According to PBE+D3(BJ), a neutral tin vacancy (V_Sn) in SnZnSe₂ (space group #160) (28-atom cell) has an average nearest-neighbor outward relaxation at the defect site of -0.012 Å and a largest displacement magnitude among host-lattice atoms of 0.254 Å.
At the revPBE level, antimony substituting for tantalum (Sb_Ta) in a sheet of TaSe₂ (25% Sb) (remark: doubtful) shows a work function Φ of 5.45 eV.
According to PBE+D3, Cd4Hg4Te3SSe4 (space group R3m) (remark: doubtful: it includes the strain energy of another functional's geometry) has an energy relative to the composition-weighted average of CdHgSSe and CdHgTeSe in their R3m forms of 5.899 meV/atom.
According to PET-MAD-S 1.6 (machine-learned potential), HfSn5C6 (space group P31m) has a bulk modulus of 136 GPa.
At the HSE06@PBE level, the (110) surface of CsI (space group Fm-3m) (8.1 Å film) shows an E_vac − E_VBM of 5.66 eV. As measured, CsI (Pm-3m) has an ionisation energy of 6.4 eV (photoemission threshold).
At the PET-OMat-S (machine-learned potential) level, HfTiC (space group Cmmm) (remark: without LO-TO splitting) shows a highest phonon wavenumber at q = 0 (without LO–TO splitting) of 630 cm^-1.
According to WC, the (110) surface of B2 PtAl (space group Pm-3m) (10.9 Å film) has an electronic DOS in a window of about ±0.2 eV centered on the Fermi energy of 0.402 states/eV per atom.
According to HSE06@PBE, matlockite-type BaFI has a theoretical bandgap of 4.82 eV.
According to revPBE+D3(BJ), a sheet of β-GaS (space group P63/mmc) (2 layers) has a theoretical bandgap of 2.16 eV. As measured, GaS (hexagonal layered, P63/mmc) has an optical gap of 3.02 eV (few layers, film, 2 layers, UV-visible absorption spectroscopy).
According to HSE06, the Al₃PN₂(1 1 0) surface (space group #36) (10.1 Å film) has a theoretical minimum direct band gap of 3.508 eV.
According to LDA, PtPdCo₂Si₂Ge₂ (space group #6) has an electronic DOS in a window of about ±0.4 eV centered on the Fermi energy of 0.338 states/eV per atom.
At the LDA level, HfMnCoNi (space group F-43m) shows a lattice parameter a of 5.890 Å.
At the PBE level, MoWGe₂Si₂ (space group #109) (remark: doubtful: it includes the strain energy of another functional's geometry) shows a ΔEf of -0.12 eV/atom.
According to optB88-vdW, gold substituting for nickel (Au_Ni) in CoNi₂Al₃ (space group #164) (16.7% Au) has an electronic DOS in a window of about ±0.4 eV centered on the Fermi energy of 0.564 states/eV per atom.
According to LAK, Si substituting for Sb in a sheet of BiSbSeTe2 (1 in 4) (remark: doubtful: it includes the strain energy of another functional's geometry) has a substitutional energy of 1.38 eV.
According to PBEsol, silicon substituting for arsenic (Si_As) in In₄AlGaP₄As₂ (space group #3) (1 in 4) (remark: doubtful) has a total spin magnetic moment of the cell of 0.321 μB and a highest spin moment of any atom of 0.053 μB.
At the r2SCAN+D4 level, a sheet of BiSbTe3 (space group R3m) (1 layer) shows a ΔEf of -0.15 eV/atom.
According to r2SCAN, the (0001) surface of geikielite (MgTiO3) (space group R-3) (13.9 Å film) has a surface energy of 1.21 J/m^2.
At the PBE level, the TiMoN(1 1 0) surface (space group #109) (7.4 Å film) shows an electronic DOS in a window of about ±0.2 eV centered on the Fermi energy of 0.826 states/eV per atom.
At the PBE+D3(BJ) level, neutral gold on the arsenic site (Au_As) (3-fold site) in BaAuInAs₂ (space group #156) (30-atom cell) shows a theoretical electronic gap between occupied and empty levels of 0.000 eV.
At the PBE level, Na₃AgGe₂S₆ (space group #1) shows a ΔEf of -0.68 eV/atom.
According to PBEsol, the 3C-SiC(1 1 0) surface (space group #216) (20.0 Å film, hydrogen-capped) has an E_vac − E_VBM of 5.05 eV.
At the PBEsol+SOC level, a (101)-oriented film of Hg (about 12 Å thick) shows an electronic DOS in a window of about ±0.2 eV centered on the Fermi energy of 0.239 states/eV per atom.
According to PBEsol, face-centered cubic Pt has an atomic volume of 15.1 Å³/atom. Measurements on Pt (Fm-3m) find a volume of 15.08 Å³/atom (diffraction).